Pd4Ga (Cmmm, #65), fixed Pd4Si cell; r²SCAN; average DOS within approximately ±0.2 eV of the Fermi level: 0.471 states/eV per atom
MgCaScIn (F-43m, #216); AM05; V/N: 24.7 Å³ per atom
CaLaPt4 (F-43m, #216); MACE-MPA-0 (machine-learned potential); Hill shear modulus: 49.38 GPa; isotropic Young's modulus in the Voigt–Reuss–Hill (VRH) scheme: 131.6 GPa; single-crystal elastic constant C11: 180.8 GPa; single-crystal elastic constant C12: 105.5 GPa; single-crystal elastic constant C44: 59.20 GPa; polycrystalline Poisson's ratio ν (Hill average): 0.332
GeAs4STe6 (P-3m1, #164); rVV10; min. optical phonon freq. at Γ (imag. as negative): -57.31 cm-1
tetradymite (Bi2Te2S) (R-3m), +1.2% shear strain between [11-20] and [0001]; rev-vdW-DF2; min. optical phonon freq. at Γ (imag. as negative): 38.23 cm-1
La2PdNiSb2 (P-6m2, #187); LDA; average DOS within approximately ±0.2 eV of the Fermi level: 0.517 states/eV per atom
ScIn2AlN4 (R-3m, #166), pressurized to 2 GPa; r²SCAN (remark: without LO-TO splitting); highest Γ-point phonon frequency: 669 cm-1
galena (PbS) (Fm-3m, #225); HSE06; calculated E_g: 0.86 eV [expt.: band gap 0.42 eV (NaCl type)]
ZrTa3Si4Te4 (I4mm), +2.4% biaxial strain in the (001) plane, other dimensions held; r2SCAN+D3(BJ)-ATM+SOC; average DOS within approximately ±0.4 eV of the Fermi level: 0.353 states/eV per atom; strain energy: 17.27 meV/atom; mean biaxial stress (tension positive): 5.013 GPa
BaAlSnH (P3m1, #156); PET-OMat-S+D3(BJ) (machine-learned potential); compression modulus: 42 GPa
Ga7N2P2As3 (R3m, #160), +0.75% equibiaxial strain in (0001); PBEsol (remark: without LO-TO splitting); highest Γ-point phonon frequency: 576 cm-1
Cs2KMoF6 (Fm-3m, #225); CHGNet 0.3.0 (machine-learned potential) (remark: without LO-TO splitting); highest Γ-point phonon frequency: 477 cm-1
LiZrRhSi (F-43m, #216); LDA; formation energy per atom: -0.85 eV/atom
orthorhombic CuGeO3, +1% equibiaxial strain in (001); optB86b-vdW+U (remark: not the ground state); net spin moment: 0.20 μB/atom
NiTa (P4/nmm, #129); LDA; average DOS within approximately ±0.2 eV of the Fermi level: 0.544 states/eV per atom; average band velocity magnitude at E_F: 4.229 10⁵ m/s; Hill shear modulus: 86.13 GPa; isotropic Young's modulus in the Voigt–Reuss–Hill (VRH) scheme: 231.2 GPa; single-crystal elastic constant C11: 309.7 GPa; single-crystal elastic constant C12: 222.8 GPa
orthorhombic Ga2Se3 (Imm2); B3PW91; calculated minimum vertical band gap: 2.007 eV [expt.: Ga2Se3 (α, sphalerite, F-43m): smallest direct gap 2.1 eV]
B3AlP2As2 (R3m, #160); PET-MAD-S 1.6 (machine-learned potential) (remark: without LO-TO splitting); highest Γ-point phonon frequency: 738 cm-1
NbIrSi (F-43m, #216), fixed NbCoSi cell; r²SCAN; calculated minimum vertical band gap: 0.907 eV
MgHgSe2 (P-4m2, #115); r²SCAN (remark: without LO-TO splitting); highest Γ-point phonon frequency: 281 cm-1
Ga2I3Br (C2, #5); rVV10; conduction-band effective mass: 0.26 m_e
CaAlNO (Pmc2_1, #26); PBEsol; harmonic average of the effective mass of holes over crystal directions: 1.218 m_e
alpha-Ti (P6_3/mmc, #194), -2.4% equibiaxial strain in (10-10); HISS; V/N: 16.6 Å³ per atom [expt.: unstrained Ti (P63/mmc): volume 17.66 Å³/atom (diffraction)]
V5Ni (P2/m, #10); r²SCAN; V/N: 12.7 Å³ per atom
BaSrMgMoO6 (F-43m); HSE06; polycrystalline Poisson's ratio ν (Hill average): 0.246; polycrystalline P-wave velocity: 6.582 km/s; S-wave velocity of the polycrystalline material: 3.818 km/s; Debye temperature Θ_D from the average sound velocity: 540.3 K
Zr5AlC2 (P-6m2); PBEsol (remark: without LO-TO splitting); highest Γ-point phonon frequency: 573 cm-1
MgSe (P42/mnm); HSE06; calculated E_g: 3.63 eV [expt.: MgSe (zinc blende, F-43m): band gap 4.05 eV (300 K)]
HgI2 (Cmc2_1, #36), pressurized to 1 GPa; r2SCAN+D3(BJ) (remark: without LO-TO splitting); highest Γ-point phonon frequency: 193 cm-1 [expt.: HgI2 (red, P42/nmc) at ambient pressure: highest zone-centre phonon 144 cm⁻¹ (single crystal, B1g mode; some weaker modes not observed, Raman)]
Ti3Te5Se (R3); rev-vdW-DF2 (remark: doubtful: it includes the strain energy of another functional's geometry); formation energy per atom: -0.78 eV/atom
Al3PAs2 (P3m1, #156), under uniaxial strain of -1% in the [1-100] direction; HSE06; calculated minimum vertical band gap: 3.038 eV
RbAgF2 (R-3m, #166); PET-MAD-S 1.6+D3(BJ) (machine-learned potential); min. optical phonon freq. at Γ (imag. as negative): 74.51 cm-1
MgSb2O6 (P-31m, #162); r²SCAN; conduction-band effective mass: 0.33 m_e
ZnPbSn2P3Sb (P1, #1), +0.5% equibiaxial strain in (100); PBEsol; V/N: 26.8 Å³ per atom